GdFeO3 perovskite: calculated and measured properties

### Formation energy
| source | value | notes |
|---|---|---|
| optB88-vdW | -2.664 eV/atom | calculated |
| rev-vdW-DF2 | -2.568 eV/atom | calculated |
| PBE0 | -2.716 eV/atom | calculated |
| r²SCAN | -2.756 eV/atom | calculated |
| BEEF-vdW | -2.437 eV/atom | calculated |
| rVV10 | -2.587 eV/atom | calculated |
| r²SCAN+U | -2.815 eV/atom | calculated |
| GGA-PBE | -2.377 eV/atom | calculated |
| r²SCAN+rVV10 | -2.821 eV/atom | calculated |
| LAK | -2.814 eV/atom | calculated |
| PBE+D3 | -2.449 eV/atom | calculated |
| HSE06 | -2.701 eV/atom | calculated |
| GGA-PBEsol | -2.448 eV/atom | calculated |
| LDA | -2.689 eV/atom | calculated |
| experiment | -1370 kJ/mol, or -2.83 eV/atom | formation enthalpy, compiled experimental thermochemistry |
| experiment | -1360 kJ/mol, or -2.82 eV/atom | formation enthalpy, 298.15 K, solid-state electrochemical cells and DSC |

### Density
| source | value | notes |
|---|---|---|
| r²SCAN+U | 7.51 g/cm³ | calculated |
| GGA-PBE | 7.42 g/cm³ | calculated |
| r²SCAN | 7.56 g/cm³ | calculated |
| experiment | 7.531 g/cm³ | perovskite, from unit-cell volume |
| experiment | 7.52 g/cm³ | orthorhombic perovskite |

### Bulk modulus
| source | value | notes |
|---|---|---|
| revPBE | 155 GPa | calculated |
| vdW-DF3-opt2 | 175 GPa | calculated |
| GGA-PBE | 165 GPa | calculated |
| PBE0 | 193 GPa | calculated |
| r²SCAN+U | 191 GPa | calculated |
| rVV10, under hydrostatic pressure | 168 GPa | calculated |
| r²SCAN+rVV10, under hydrostatic pressure | 196 GPa | calculated |
| rVV10 | 168 GPa | calculated |
| LDA | 237 GPa | calculated |
| RPBE, under hydrostatic pressure | 151 GPa | calculated |
| BLYP | 153 GPa | calculated |
| r²SCAN+D4, under hydrostatic pressure | 193 GPa | calculated |
| r²SCAN+D4 | 193 GPa | calculated |
| GGA-PBEsol | 180 GPa | calculated |
| experiment | 182 GPa | GdFeO3-type perovskite, isothermal, from high-pressure compression |
| experiment | 182.9 GPa | orthorhombic perovskite, single crystal, high-pressure single-crystal X-ray diffraction |

### Band gap
| source | value | notes |
|---|---|---|
| r²SCAN+U | 2.69 eV | calculated |
| vdW-DF3-opt2 | 0.48 eV | calculated |
| GGA-PBE | 0.61 eV | calculated |
| BEEF-vdW | 0.86 eV | calculated |
| PBE0 | 4.40 eV | calculated |
| LDA | 0.00 eV | calculated |
| GGA-PBEsol | 0.40 eV | calculated |
| HSE06+D3 | 3.63 eV | calculated |
| r²SCAN | 1.67 eV | calculated |
| RPBE | 0.78 eV | calculated |
| HSE06 | 3.63 eV | calculated |
| r²SCAN+D3 | 1.66 eV | calculated |
| PBE+U | 2.10 eV | calculated |
| r²SCAN0 | 5.13 eV | calculated |
| experiment | 2.18 eV | powder, UV-vis diffuse reflectance |
| experiment | 2.21 eV | powder, UV-vis absorption |

### Highest zone-center phonon (calculated without LO-TO splitting)
| source | value | notes |
|---|---|---|
| GGA-PBE | 542 cm⁻¹ | calculated |
| PBE+U | 596 cm⁻¹ | calculated |
| PBEsol, harmonic, on the crystal relaxed again in that | 558 cm⁻¹ | calculated |
| PBE0 | 667 cm⁻¹ | calculated |
| GGA-PBEsol | 558 cm⁻¹ | calculated |
| LDA | 630 cm⁻¹ | calculated |
| r²SCAN+U | 649 cm⁻¹ | calculated |
| BLYP | 517 cm⁻¹ | calculated |
| HSE06 | 665 cm⁻¹ | calculated |
| r²SCAN+D3 | 634 cm⁻¹ | calculated |
| r²SCAN | 626 cm⁻¹ | calculated |
| r²SCANh | 662 cm⁻¹ | calculated |
| r²SCAN+U, harmonic | 649 cm⁻¹ | calculated |
| r²SCAN0 | 699 cm⁻¹ | calculated |
| experiment | 640.5 cm⁻¹ | powder, 80 K, Raman |

### Net moment
| source | value | notes |
|---|---|---|
| PBE+U | 0 μB/atom | calculated |
| r²SCAN | 0 μB/atom | calculated |
| r²SCAN+U | 0 μB/atom | calculated |
| GGA-PBE | 0 μB/atom | calculated |
| LDA | 0.2 μB/atom | calculated |
| experiment | 0.0098 μB | saturation moment per atom, orthoferrite, in a saturating field, weak ferromagnetic moment of canted antiferromagnet |